First-principles data

Within GGA-PBE, ReO3-type WO<sub>3</sub> is found to have a shear modulus (VRH average) of 131.1 GPa, a modulus of elasticity (Hill average) of 331.5 GPa, a C<sub>11</sub> of 622.7 GPa, a C<sub>12</sub> of 40.86 GPa and a C<sub>44</sub> of 71.78 GPa.
Within GGA-PBEsol, Li<sub>2</sub>PdO<sub>2</sub> [Immm, #71] is found to have a shear modulus (VRH average) of 46.66 GPa, a modulus of elasticity (Hill average) of 121.1 GPa, a VRH Poisson's ratio of 0.297, an isotropic aggregate V<sub>P</sub> of 5.728 km s⁻¹ and an isotropic aggregate V<sub>S</sub> of 3.075 km s⁻¹.
ordered Zr<sub>0.5</sub>Ti<sub>0.5</sub>Si [Pmn2<sub>1</sub>, #31] was studied in PET-MAD-S 1.6 (machine-learned potential), where its shear modulus (VRH average) equals 91.09 GPa, its modulus of elasticity (Hill average) equals 222.3 GPa, its VRH Poisson's ratio equals 0.220, its isotropic aggregate V<sub>P</sub> equals 7.138 km s⁻¹, its isotropic aggregate V<sub>S</sub> equals 4.276 km s⁻¹ and its elastic Debye temperature θ<sub>D</sub> equals 555.9 K.
Within MACE-MPA-0 (machine-learned potential), HfNb2TiSi8 [Amm2] is found to have a shear modulus (VRH average) of 94.46 GPa and a modulus of elasticity (Hill average) of 238.2 GPa.
Within DFT-LDA, MgSnN<sub>2</sub> [P3m1, #156] (in the unit cell of MgGeN<sub>2</sub>) is found to have a shear modulus (VRH average) of 42.02 GPa, a modulus of elasticity (Hill average) of 119.0 GPa, a C<sub>11</sub> of 331.3 GPa, a C<sub>12</sub> of 215.3 GPa and a C<sub>13</sub> of 178.4 GPa.
Within MACE-MPA-0 (machine-learned potential), Ti<sub>4</sub>In<sub>2</sub>BO [P-3m1, #164] is found to have a shear modulus (VRH average) of 55.88 GPa, a modulus of elasticity (Hill average) of 146.1 GPa, a C<sub>11</sub> of 178.4 GPa, a C<sub>12</sub> of 90.65 GPa, a C<sub>13</sub> of 91.72 GPa and a C<sub>33</sub> of 247.1 GPa.
Within PET-OMat-S (machine-learned potential), LiScCoH<sub>5</sub> [P4/nmm, #129] is found to have a shear modulus (VRH average) of 34.98 GPa, a modulus of elasticity (Hill average) of 86.06 GPa, a C<sub>11</sub> of 112.1 GPa, a C<sub>12</sub> of 49.15 GPa, a C<sub>13</sub> of 22.42 GPa and a C<sub>33</sub> of 80.61 GPa.
Within SevenNet-0 (machine-learned potential), YHfCoNi [Pmc2<sub>1</sub>, #26] is found to have a shear modulus (VRH average) of 20.61 GPa and a modulus of elasticity (Hill average) of 58.24 GPa.
CdZn2S3 [P3m1] was studied in DFT-LDA, where its shear modulus (VRH average) equals 28.44 GPa, its modulus of elasticity (Hill average) equals 75.94 GPa, its C<sub>11</sub> equals 118.2 GPa, its C<sub>12</sub> equals 54.34 GPa and its C<sub>13</sub> equals 51.27 GPa.
Within MACE-MPA-0+D3(BJ) (machine-learned potential), CuAgCl<sub>2</sub> [P4/mmm, #123] is found to have a shear modulus (VRH average) of 7.74 GPa, a modulus of elasticity (Hill average) of 22.18 GPa, a C<sub>11</sub> of 64.13 GPa, a C<sub>12</sub> of 47.34 GPa, a C<sub>13</sub> of 51.77 GPa and a C<sub>33</sub> of 67.67 GPa.
Within GFN1-xTB (tight binding), Ge<sub>3</sub>C [P3m1, #156] is found to have a shear modulus (VRH average) of 35.90 GPa, a modulus of elasticity (Hill average) of 95.71 GPa, a C<sub>11</sub> of 133.6 GPa, a C<sub>12</sub> of 78.99 GPa, a C<sub>13</sub> of 60.42 GPa and a C<sub>33</sub> of 198.1 GPa.
Within PET-OMat-S (machine-learned potential), Mn<sub>3</sub>ZnF<sub>8</sub> [P-42m, #111] is found to have a shear modulus (VRH average) of 20.18 GPa, a modulus of elasticity (Hill average) of 56.17 GPa, a C<sub>11</sub> of 141.1 GPa, a C<sub>12</sub> of 59.35 GPa, a C<sub>13</sub> of 60.11 GPa and a C<sub>33</sub> of 139.2 GPa.
AgCu5Sb2 [Amm2] was studied in SevenNet-l3i5 (machine-learned potential), where its shear modulus (VRH average) equals 16.54 GPa and its modulus of elasticity (Hill average) equals 46.66 GPa.
cubic perovskite CaTiO<sub>3</sub> was studied in r2SCAN+rVV10, where its shear modulus (VRH average) equals 118.7 GPa, its modulus of elasticity (Hill average) equals 297.0 GPa, its C<sub>11</sub> equals 382.8 GPa, its C<sub>12</sub> equals 106.7 GPa and its C<sub>44</sub> equals 107.3 GPa. When CaTiO3 (perovskite, Pnma) is measured, the shear modulus is 104 GPa (isotropic aggregate value).
Cd<sub>2</sub>Hg<sub>2</sub>STe<sub>3</sub> [Pm, #6] was studied in PET-OMAD-S+D3(BJ) (machine-learned potential), where its shear modulus (VRH average) equals 11.80 GPa, its modulus of elasticity (Hill average) equals 32.76 GPa, its VRH Poisson's ratio equals 0.388, its isotropic aggregate V<sub>P</sub> equals 3.027 km s⁻¹, its isotropic aggregate V<sub>S</sub> equals 1.296 km s⁻¹ and its elastic Debye temperature θ<sub>D</sub> equals 139.2 K.
Within PET-MAD-S 1.6 (machine-learned potential), GaInAsSb [P3m1, #156] is found to have a shear modulus (VRH average) of 28.44 GPa, a modulus of elasticity (Hill average) of 72.17 GPa, a C<sub>11</sub> of 93.03 GPa, a C<sub>12</sub> of 36.77 GPa, a C<sub>13</sub> of 24.14 GPa and a C<sub>33</sub> of 112.7 GPa.
PbCdTe<sub>2</sub> [C2/m, #12] was studied in MACE-MPA-0 (machine-learned potential), where its shear modulus (VRH average) equals 17.58 GPa and its modulus of elasticity (Hill average) equals 45.82 GPa.
cubic HfO<sub>2</sub> [Fm-3m, #225] was studied in LAK, where its shear modulus (VRH average) equals 119.3 GPa, its modulus of elasticity (Hill average) equals 311.5 GPa, its C<sub>11</sub> equals 604.9 GPa, its C<sub>12</sub> equals 97.99 GPa and its C<sub>44</sub> equals 68.16 GPa. In experiments on HfO2 (P21/c), the shear modulus is 109.2 GPa (powder, sonic resonance at room temperature). In experiments on HfO2 (phase not stated), the Young's modulus is 220 GPa.
spinel ZnIn<sub>2</sub>S<sub>4</sub> was studied in PET-OMat-S (machine-learned potential), where its shear modulus (VRH average) equals 29.56 GPa, its modulus of elasticity (Hill average) equals 77.23 GPa, its C<sub>11</sub> equals 90.37 GPa, its C<sub>12</sub> equals 54.46 GPa, its C<sub>44</sub> equals 41.29 GPa and its VRH Poisson's ratio equals 0.306.
CdZn<sub>3</sub>SeTe<sub>3</sub> [Pmm2, #25] was studied in Stillinger-Weber (force field), where its shear modulus (VRH average) equals 23.11 GPa, its modulus of elasticity (Hill average) equals 60.75 GPa, its VRH Poisson's ratio equals 0.314, its isotropic aggregate V<sub>P</sub> equals 3.877 km s⁻¹, its isotropic aggregate V<sub>S</sub> equals 2.018 km s⁻¹ and its elastic Debye temperature θ<sub>D</sub> equals 221.0 K.
In3Ga2 [C2/m] was studied in MACE-MPA-0 (machine-learned potential) (remark: doubtful), where its shear modulus (VRH average) equals 4.11 GPa, its modulus of elasticity (Hill average) equals 11.92 GPa, its VRH Poisson's ratio equals 0.451, its isotropic aggregate V<sub>P</sub> equals 2.615 km s⁻¹, its isotropic aggregate V<sub>S</sub> equals 0.783 km s⁻¹ and its elastic Debye temperature θ<sub>D</sub> equals 92.13 K.
Within DFT-LDA, Cs<sub>4</sub>TiSe<sub>4</sub> [P-43m, #215] is found to have a shear modulus (VRH average) of 7.68 GPa, a modulus of elasticity (Hill average) of 20.19 GPa, a C<sub>11</sub> of 33.52 GPa, a C<sub>12</sub> of 10.32 GPa and a C<sub>44</sub> of 5.80 GPa.
CaLaBi<sub>2</sub>O<sub>6</sub> [Fm-3m, #225] was studied in MACE-MPA-0 (machine-learned potential), where its shear modulus (VRH average) equals 34.12 GPa, its modulus of elasticity (Hill average) equals 92.13 GPa, its C<sub>11</sub> equals 234.9 GPa, its C<sub>12</sub> equals 35.96 GPa, its C<sub>44</sub> equals 13.36 GPa and its VRH Poisson's ratio equals 0.350.
Ga<sub>4</sub>Al<sub>3</sub>N<sub>7</sub> [R3m, #160] was studied in PET-OMat-S (machine-learned potential), where its shear modulus (VRH average) equals 114.1 GPa, its modulus of elasticity (Hill average) equals 281.8 GPa, its C<sub>11</sub> equals 359.4 GPa, its C<sub>12</sub> equals 102.2 GPa, its C<sub>13</sub> equals 70.64 GPa and its C<sub>33</sub> equals 390.7 GPa.
YCd<sub>3</sub> [Fm-3m, #225] was studied in SevenNet-0 (machine-learned potential), where its shear modulus (VRH average) equals 9.71 GPa, its modulus of elasticity (Hill average) equals 27.49 GPa, its C<sub>11</sub> equals 59.22 GPa, its C<sub>12</sub> equals 52.13 GPa, its C<sub>44</sub> equals 18.52 GPa and its VRH Poisson's ratio equals 0.416.
wurtzite AlN was studied in GGA-PBEsol, where its shear modulus (VRH average) equals 119.8 GPa, its modulus of elasticity (Hill average) equals 300.2 GPa, its C<sub>11</sub> equals 381.4 GPa, its C<sub>12</sub> equals 137.7 GPa and its C<sub>13</sub> equals 107.4 GPa. Experimentally, it has a shear modulus of 131 GPa (ceramic, average over several tests, plate impact tests), a Young's modulus of 300 GPa (ceramic, 95% purity, zero open porosity), a C11 of 410 GPa, a C12 of 149 GPa (wurtzite, 298 K) and a C13 of 99 GPa (wurtzite, 298 K).
S [P3<sub>2</sub>21, #154] was studied in r²SCAN (remark: doubtful: it relaxed to a cell whose proportions differ from the given one's by over 8%), where its shear modulus (VRH average) equals 6.46 GPa, its modulus of elasticity (Hill average) equals 16.40 GPa, its C<sub>11</sub> equals 7.85 GPa, its C<sub>12</sub> equals 2.94 GPa and its C<sub>13</sub> equals 5.44 GPa. Experimentally, S (Fddd) has a Young's modulus of 19.5 GPa. Experimentally, S (amorphous, glassy) has a shear modulus of 2.1 GPa (273 K).
YPb3 [Pm-3m] was studied in MACE-MPA-0 (machine-learned potential), where its shear modulus (VRH average) equals 12.44 GPa, its modulus of elasticity (Hill average) equals 34.36 GPa, its C<sub>11</sub> equals 58.16 GPa, its C<sub>12</sub> equals 43.27 GPa, its C<sub>44</sub> equals 17.55 GPa and its VRH Poisson's ratio equals 0.381.
Cd<sub>2</sub>GaTaBi<sub>4</sub> [Pmm2, #25] was studied in PET-OMat-S (machine-learned potential), where its shear modulus (VRH average) equals 7.35 GPa, its modulus of elasticity (Hill average) equals 20.51 GPa, its VRH Poisson's ratio equals 0.396, its isotropic aggregate V<sub>P</sub> equals 2.397 km s⁻¹, its isotropic aggregate V<sub>S</sub> equals 0.996 km s⁻¹ and its elastic Debye temperature θ<sub>D</sub> equals 100.9 K.
Ni<sub>3</sub>Cu<sub>5</sub> [Cm, #8] was studied in EAM (force field), where its shear modulus (VRH average) equals 59.95 GPa and its modulus of elasticity (Hill average) equals 158.8 GPa.
Within EAM (force field), MoCu<sub>2</sub>Al [F-43m, #216] is found to have a shear modulus (VRH average) of 20.72 GPa, a modulus of elasticity (Hill average) of 58.26 GPa, a C<sub>11</sub> of 106.2 GPa, a C<sub>12</sub> of 101.3 GPa, a C<sub>44</sub> of 57.88 GPa and a VRH Poisson's ratio of 0.406.
rock-salt ScN was studied in DFT-LDA, where its shear modulus (VRH average) equals 171.4 GPa, its modulus of elasticity (Hill average) equals 408.0 GPa, its C<sub>11</sub> equals 442.5 GPa, its C<sub>12</sub> equals 107.9 GPa, its C<sub>44</sub> equals 174.2 GPa and its VRH Poisson's ratio equals 0.190.